Calculated properties

1. ordered AlP0.4As0.6 in I-4m2, under biaxial strain of -2% in the (110) plane: HSE06 computed smallest direct gap 2.070 eV
2. ordered Sr0.5Ca0.5HfO3 in Pmc21: HISS computed smallest direct gap 6.876 eV
3. C7 Si4 Ti3 in R3m: HSE06 computed smallest direct gap 1.978 eV
4. Rb2KRhF6 in Fm-3m: B1WC computed smallest direct gap 4.252 eV
5. Cd1 O3 Sn1 in R3c: LDA computed smallest direct gap 0.775 eV; vs lab value: Cd1 O3 Sn1 (Pnma): band gap 3.0 eV (powder)
6. Ga6 O12 Sr4 Te1 in I-43m, using the Sr4Al6O12Te cell parameters: HSE06 computed smallest direct gap 3.517 eV
7. Mg2In2O5 in R3m, +3% uniaxial strain along [0001]: HSE06 computed smallest direct gap 3.100 eV
8. GaAlN2 in P4/nmm: LDA computed smallest direct gap 2.115 eV
9. InSbS4 in C2/m: PBEsol computed smallest direct gap 0.675 eV
10. ordered Sn0.1Ge0.3Si0.6 in R3m, under biaxial strain of -1.2% in the (0001) plane: r2SCAN0 computed smallest direct gap 1.806 eV, energy relative to the unstrained cell 4.207 meV/atom, mean in-plane stress, positive in tension -2.620 GPa
11. rhombohedral double perovskite Ba2BiSbO6, under biaxial strain of -1% in the (0001) plane: DD-RSH-CAM computed smallest direct gap 4.912 eV
12. Ca1 Cl3 In1 in Cmcm, using the CaInBr3 cell parameters: evGW0@PBEsol computed smallest direct gap 5.584 eV
13. InAl3N4 in Amm2: BEEF-vdW computed smallest direct gap 1.910 eV
14. Cu1 Hg2 In1 Se4 in I-4, under biaxial strain of +0.5% in the (001) plane: HSE06 computed smallest direct gap 0.272 eV, energy relative to the unstrained cell 0.267 meV/atom, mean in-plane stress, positive in tension 0.324 GPa
15. ordered PbS0.5Se0.5 in R-3m: revPBE0 computed smallest direct gap 1.464 eV; vs lab value: PbS0.5Se0.5 (alloy, Fm-3m): band gap 0.33 eV (300 K)
16. ordered W0.25Mo0.75S0.25Se1.75 in P3m1: evGW0@r2SCAN computed smallest direct gap 1.429 eV